Computed values

According to DFT-r2SCAN, norsethite BaC2MgO6 [R-3c, No. 167] has a cell volume per atom of 12.2 Å³/atom. As measured, BaC2MgO6 (R32) has a volume of 12.21 Å³/atom (diffraction).

According to DFT-r2SCAN, As3W2 [C2/m, No. 12] has a cell volume per atom of 17.5 Å³/atom.

According to DFT-r2SCAN, CaNiSi [Pnma, No. 62] has a cell volume per atom of 19.1 Å³/atom.

According to r²SCAN+rVV10, Br6CsCuSn [P1, No. 1] has a cell volume per atom of 31.7 Å³/atom.

At the DFT-r2SCAN level, Y3Zr7Si6 [Pm] shows a cell volume per atom of 20.7 Å³/atom.

According to DFT-r2SCAN, NiPtSn2 [P-3m1, No. 164] has a cell volume per atom of 18.6 Å³/atom.

At the DFT-r2SCAN level, S-phase Al2CuMg shows a cell volume per atom of 16.2 Å³/atom. Measurements on it find a volume of 16.55 Å³/atom (diffraction).

According to r²SCAN+rVV10, SnSiS3 [C2/c] has a cell volume per atom of 23.3 Å³/atom.

At the DFT-r2SCAN level, InIrLa [P-62m, No. 189] shows a cell volume per atom of 23.3 Å³/atom.

According to r²SCAN+rVV10, Cd5H6O8 [R-3m, No. 166] has a cell volume per atom of 11.5 Å³/atom.

At the DFT-r2SCAN level, LaNi2Sb2 [P4/nmm, No. 129] shows a cell volume per atom of 20.2 Å³/atom.

According to DFT-PBE, Ba5Bi3La [Fmmm, No. 69] has a cell volume per atom of 43.9 Å³/atom.